DFT results

B13C3N12 [P-3m1, no. 164] by r2SCAN => formation energy -1.15 eV per atom
GaSb, start: HSE06 by G₀W₀@HSE06 => least direct gap by G0W0 from HSE06 1.08 eV, excess of the least direct gap over the band gap by G0W0 from HSE06 0.00 eV [experiment: band gap 0.72 eV (sphalerite)]
LiSrBiMoO6 (100) surface [P2_1, no. 4] by r2SCAN => surface energy 0.52 J/m²
CsTaS3 [P2_1, no. 4] by r2SCAN => electronic permittivity by r2SCAN 5.58
HgCdTi2O6 [R3] by HSE06 => calculated band gap 3.56 eV
C49 TiSi2 [Cmcm, no. 63] by RPBE (remark: −0.73 eV on another face) => adsorption energy of CO by RPBE -1.10 eV
Ba3TiO5 [P4/ncc, no. 130] by HSE06 => calculated band gap 4.34 eV
CaZnPbAs2 [R-3m, no. 166] by rev-vdW-DF2 => calculated band gap 0.00 eV
Zr2O3 [P-4m2, no. 115] by PBEsol => net magnetic moment 0.00 μB per atom
Mg3In2SnTe8 [P-4, no. 81] by r²SCAN+rVV10 => formation energy -0.59 eV per atom
LiB2 (11-23) surface [P6/mmm, no. 191] by r2SCAN => work function 3.92 eV
Y2MoO6 [P2/c, no. 13] by r²SCAN+U => volume 12.4 Å³ per atom [experiment: Y2MoO6 (C2/c): volume 12.70 Å³/atom (diffraction)]
ThZnSbN [P4/nmm, no. 129] by r²SCAN+rVV10 => shear modulus 38 GPa, Young's modulus 97 GPa
LiAlS2 [P-4m2], (001) surface by r²SCAN+rVV10 => adsorption energy of H2O by the try's functional -1.10 eV
Lu6FeV5O24 (110) surface [I-4m2, no. 119], on: anion by r²SCAN+U => adsorption energy of H on an anion -2.35 eV
ordered Ga0.5Al0.5Te [Cm, no. 8] by r²SCAN+rVV10 => formation energy -0.44 eV per atom
EuB2O4 (111) surface [P2_1/c, no. 14] by r2SCAN => surface energy 0.67 J/m²
Sr7LaIr4Ta4O24 [P1, no. 1] by r2SCAN => shear modulus 62 GPa, Young's modulus 167 GPa
BeHgGe2As4 [I-4, no. 82] by G₀W₀@r²SCAN (with r²SCAN's spin-orbit coupling added) => calculated least direct gap by G0W0 with spin-orbit coupling 0.79 eV, calculated excess of the least direct gap over the band gap by G0W0 with spin-orbit coupling 0.00 eV
La3NiInS7 (21-31) surface [P6_3, no. 173] by r2SCAN (remark: may be polar) => surface energy 0.70 J/m²
K2PdAs2S5 [Cmcm] by r2SCAN => volume 26.8 Å³ per atom
MgC2 [P4_2/mnm, no. 136] by a fit to the RPA's screening (on r²SCAN's bands) => inverse range of the screening 1.33 Å⁻¹
K2NaIrH6 [Fm-3m, no. 225] by r2SCAN => net magnetic moment 0.00 μB per atom
Gd12Ga4O23 [Pm, no. 6] by r2SCAN => formation energy -3.31 eV per atom
YZr12C8O8 [R-3m, no. 166] by r2SCAN => shear modulus 97 GPa, Young's modulus 236 GPa
FeNiP (11-21) surface [P-62m, no. 189], slab: large by r2SCAN => adsorption energy of F by r2SCAN -0.63 eV
K2Nb5O8 [P4/mmm, no. 123] by r2SCAN => volume 13.7 Å³ per atom
Li3IrPd4Cd4In4 (102) surface [P4/mmm, no. 123] by r²SCAN+rVV10 => surface energy 1.20 J/m²
Ba4Sn2O [P2_1/m, no. 11] by r²SCAN+rVV10 => elongation of the equilibrium shape 1.19, flatness of the equilibrium shape 1.2, share of the equilibrium shape on its main form of face 27 %, mean surface energy of the equilibrium shape 0.52 J/m², formation energy of a 5 nm particle -1.174 eV per atom, sphericity of the equilibrium shape 0.93
Co2IrPt [Cmcm, no. 63] by r2SCAN => calculated band gap 0.00 eV
BaSnF6 [R-3, no. 148] by r²SCAN+rVV10, averaged at 300 K => mean hole mass 11.67 mₑ
ThMnCu4 [F-43m] by r2SCAN => density 9.64 g/cm³, cohesive energy 4.23 eV/atom, states at Fermi level 0.528 per eV per atom